HgZnTe2 in R-3m, no. 166
functional: DFT (PBEsol)
density: 8.719 g/cm³
mean distance to the nearest neighbour: 2.872 Å
lattice constant a: 4.111 Å
lattice constant c: 20.34 Å
mean distance from the Hg site to its 6 nearest neighbours: 3.017 Å

SiGe in I-4m2, no. 119
functional: DFT (PBEsol)
density: 5.041 g/cm³
mean distance to the nearest neighbour: 2.570 Å
lattice constant a: 4.959 Å
lattice constant c: 2.698 Å
mean distance from the Si site to its 6 nearest neighbours: 2.612 Å

Hf2SnO6 in I4/mmm, no. 139
functional: DFT (PBEsol)
density: 9.855 g/cm³
mean distance to the nearest neighbour: 2.182 Å
lattice constant a: 3.568 Å
lattice constant c: 15.13 Å
mean distance from the Sn site to its 8 nearest neighbours: 2.194 Å

ZrMoCo6 in Pmm2, no. 25
functional: DFT (PBE)
density: 9.085 g/cm³
mean distance to the nearest neighbour: 2.486 Å
lattice constant a: 4.123 Å
lattice constant b: 5.209 Å
lattice constant c: 4.602 Å
mean distance from the Co site to its 12 nearest neighbours: 2.592 Å

CoAl (cobalt aluminide) in P2_13, no. 198, +1% uniaxial strain parallel to [001]
functional: DFT (PBEsol)
density: 6.050 g/cm³
mean distance to the nearest neighbour: 2.364 Å
shortest distance from Al to its first shell of neighbours: 2.364 Å
longest distance from Al to its first shell of neighbours: 2.833 Å
mean transverse strain: -0.254 %
experiment: unstrained CoAl (B2, Pm-3m): density = 6.14 g/cm³ (from lattice parameters)

TiW3C2 in P6_3/mmc, no. 194
functional: DFT (PBEsol)
density: 13.74 g/cm³
mean distance to the nearest neighbour: 2.248 Å
lattice constant a: 3.007 Å
lattice constant c: 19.25 Å
mean distance from the Ti site to its 12 nearest neighbours: 2.945 Å

AlB2N2Sb in Cm
functional: rVV10
density: 3.384 g/cm³
mean distance to the nearest neighbour: 1.666 Å
lattice constant a: 5.585 Å
lattice constant b: 7.739 Å
lattice constant c: 5.051 Å
β of the conventional cell: 116.9 °

PbMg3Se2Te2 in Pm
functional: DFT (PBE)
density: 4.343 g/cm³
mean distance to the nearest neighbour: 2.705 Å
lattice constant a: 7.640 Å
lattice constant b: 4.503 Å
lattice constant c: 15.50 Å
β of the conventional cell: 96.24 °

Cu2CdGeO4 in I4mm, no. 107
functional: r2SCAN meta-GGA
density: 6.389 g/cm³
mean distance to the nearest neighbour: 2.008 Å
lattice constant a: 5.463 Å
lattice constant c: 6.550 Å
mean distance from the Ge site to its 4 nearest neighbours: 2.008 Å

Pb2ZrSnO6 in I4/m, no. 87
functional: DFT (PBEsol)
density: 8.785 g/cm³
mean distance to the nearest neighbour: 2.175 Å
lattice constant a: 5.738 Å
lattice constant c: 8.272 Å
mean distance from the Pb site to its 8 nearest neighbours: 2.749 Å

Ga5P4As in R3m
functional: DFT (PBEsol)
density: 4.417 g/cm³
mean distance to the nearest neighbour: 2.361 Å
lattice constant a: 3.875 Å
lattice constant c: 47.47 Å
mean distance from the Ga site to its 4 nearest neighbours: 2.373 Å

La2CoO4 in Cmmm, no. 65
functional: DFT (PBEsol)
remark: not the ground state
density: 7.428 g/cm³
mean distance to the nearest neighbour: 2.122 Å
lattice constant a: 5.313 Å
lattice constant b: 12.70 Å
lattice constant c: 5.312 Å
mean distance from the Co site to its 4 nearest neighbours: 1.878 Å

HgMn3Te4 in P-3m1, no. 164, spins antiparallel between neighbouring (10-10) planes
functional: DFT (PBE)
density: 7.025 g/cm³
mean distance to the nearest neighbour: 2.820 Å

Pb2FeTaO6 (lead iron tantalate) in P4/mmm, no. 123
functional: DFT (PBEsol)
density: 9.893 g/cm³
mean distance to the nearest neighbour: 2.108 Å
lattice constant a: 3.951 Å
lattice constant c: 8.036 Å
mean distance from the Ta site to its 6 nearest neighbours: 1.977 Å

AuBiCl4 in C2/m, no. 12
functional: PBE+D3(BJ)
density: 5.257 g/cm³
mean distance to the nearest neighbour: 2.695 Å
lattice constant a: 11.92 Å
lattice constant b: 3.997 Å
lattice constant c: 7.283 Å
β of the conventional cell: 94.12 °

CaCl2-type calcium bromide
functional: DFT (PBEsol)
density: 3.469 g/cm³
mean distance to the nearest neighbour: 2.867 Å
lattice constant a: 6.505 Å
lattice constant b: 6.846 Å
lattice constant c: 4.297 Å
mean distance from the Br site to its 3 nearest neighbours: 2.874 Å
experiment: density = 3.35 g/cm³ (298 K), a = 6.584, b = 6.871, c = 4.342 Å (diffraction, on the paper's own axes)

Cd4CBr4 in I4/mmm
functional: r2SCAN meta-GGA
density: 6.571 g/cm³
mean distance to the nearest neighbour: 2.671 Å
lattice constant a: 4.937 Å
lattice constant c: 16.20 Å
mean distance from the Br site to its 4 nearest neighbours: 2.990 Å

Ag (silver) in Fm-3m, no. 225, +2.4% uniaxial strain parallel to [110]
functional: DFT (PBE)
density: 9.971 g/cm³
mean distance to the nearest neighbour: 2.925 Å
shortest distance from Ag to its first shell of neighbours: 2.925 Å
longest distance from Ag to its first shell of neighbours: 3.003 Å
mean transverse strain: -0.837 %
experiment: unstrained Ag (Fm-3m): density = 10.5 g/cm³ (pure)

rutile WO2 in P42/mnm
functional: DFT (PBE)
density: 10.56 g/cm³
mean distance to the nearest neighbour: 1.985 Å
lattice constant a: 5.008 Å
lattice constant c: 2.706 Å
mean distance from the W site to its 6 nearest neighbours: 2.036 Å
experiment: WO2 (P21/c): density = 10.8 g/cm³

Cd7MgSe8 in P3m1, no. 156
functional: r2SCAN meta-GGA
density: 5.238 g/cm³
mean distance to the nearest neighbour: 2.641 Å
lattice constant a: 4.328 Å
lattice constant c: 28.20 Å
mean distance from the Mg site to its 4 nearest neighbours: 2.598 Å

AgGaOTe in R3m
functional: DFT (PBEsol)
density: 7.116 g/cm³
mean distance to the nearest neighbour: 2.520 Å
lattice constant a: 3.125 Å
lattice constant c: 26.58 Å
mean distance from the Te site to its 6 nearest neighbours: 3.112 Å

MgSiSb2 in P3m1, no. 156
functional: r2SCAN meta-GGA
density: 3.987 g/cm³
mean distance to the nearest neighbour: 2.614 Å
lattice constant a: 4.384 Å
lattice constant c: 7.404 Å
mean distance from the Sb site to its 4 nearest neighbours: 2.717 Å

Zr2S3Se in P3m1, no. 156
functional: PBE+D3(BJ)
density: 4.371 g/cm³
mean distance to the nearest neighbour: 2.574 Å
lattice constant a: 3.658 Å
lattice constant c: 11.72 Å
mean distance from the Zr site to its 6 nearest neighbours: 2.586 Å

YGaN2 in R-3m
functional: DFT (PBEsol)
density: 6.562 g/cm³
mean distance to the nearest neighbour: 2.249 Å
lattice constant a: 3.277 Å
lattice constant c: 15.24 Å
mean distance from the Y site to its 6 nearest neighbours: 2.344 Å